Computed values

crystal, symmetry, case, method, remark, volume [Å^3/atom], lab value
TlKS, P3m1, -, PET-OMat-S (machine-learned potential), -, 33.9, -
LaSi2NbO8, I-4, -, r²SCAN+rVV10, -, 10.6, -
Ni2ZrP2, I4/mmm, -, DFT (r2SCAN), -, 12.9, -
ordered Mg0.5Zn1.5Pd, P6/mmm, -, PET-OMat-S (machine-learned potential), -, 16.6, -
LuB6, Pm-3m, -, PET-OMat-S (machine-learned potential), -, 9.7, -
Pt3GeSe4Te4, Cm, -, r²SCAN+rVV10, -, 23.8, -
AlNbO4, Cmmm, +2% biaxial strain in the (100) plane, DFT (PBEsol), -, 10.7, -
BaCu2Al, R-3m, +0.75% uniaxial strain along [0001], PET-MAD-S 1.6 (machine-learned potential), -, 23.2, -
CaInAlCl2F4, C2, -, hybrid DFT (HSE06), -, 21.4, -
TaScO4, I4_1/amd, -, DFT (r2SCAN), -, 13.1, -
MgCdSeTe, R3m, at 1 GPa, WC, -, 29.4, -
PdV3Ti2, R-3m, -, DFT (r2SCAN), -, 14.9, -
SrIrSi, P4/nmm, -, MS-B86bl, -, 25.0, -
AlCo2Si, P4/mmm, -, hybrid DFT (HSE06), -, 10.8, -
AuAgPt2Zr8, I4/mmm, (100)-plane biaxial strain: -2.4%, hybrid DFT (HSE06), -, 20.1, -
AlSb, P6_3/mmc, (0001)-plane biaxial strain: -2%, DFT (r2SCAN), -, 23.0, unstrained AlSb (F-43m): volume = 28.86 Å³/atom (diffraction)
ZrSc2In2, I4/mmm, -, hybrid DFT (HSE06), -, 23.7, -
K2HgSiSe4, I-42m, -, BLYP, -, 30.8, -
stannite-type HgCu2GeS4, -, (110)-plane biaxial strain: +1%, PET-OMAD-S (machine-learned potential), -, 19.7, unstrained HgCu2GeS4 (I-42m): volume = 19.84 Å³/atom (diffraction)
InP, Cmc2_1, -, PET-OMAD-S (machine-learned potential), -, 25.4, InP (F-43m): volume = 25.41 Å³/atom (diffraction)
LaAcK2S4, P2/m, -, DFT (r2SCAN), -, 30.2, -
Sn7S2Se2Te3, R-3m, -, DFT (PBEsol), -, 27.4, -
Ru2ZrGe, Fm-3m, -, vdW-DF-C09, -, 15.2, -
ordered Sn0.25Si0.75, Pmma, uniaxial [001] strain of -1%, GFN1-xTB (tight binding), -, 24.2, -
GaLuK2O4, P2/m, -, DFT (PBEsol), -, 13.6, -
Cu3Cr, Pm-3m, -, DFT (PBEsol), -, 12.2, -
monoclinic MoZnO4, -, (100)-plane biaxial strain: -4.5%, PET-OMat-S (machine-learned potential), -, 10.8, unstrained MoZnO4 (P-1): volume = 14.27 Å³/atom (diffraction)
Cs6OTe2, P-3m1, -, PBEsol+D4, -, 39.6, -
BiIn, P4/nmm, -, DFT (PBEsol), doubtful: it relaxed to a cell whose proportions differ from the given one's by over 8%, 29.3, volume = 29.88 Å³/atom (diffraction)
Mo2TiTa3, P4/mmm, -, MACE-MPA-0 (machine-learned potential), -, 17.2, -
ordered Sn0.2Ge0.4Si0.4, Imm2, -, r²SCAN-L, -, 23.9, -
Ga2InPSb2, P3m1, -, DFT-LDA, -, 26.9, -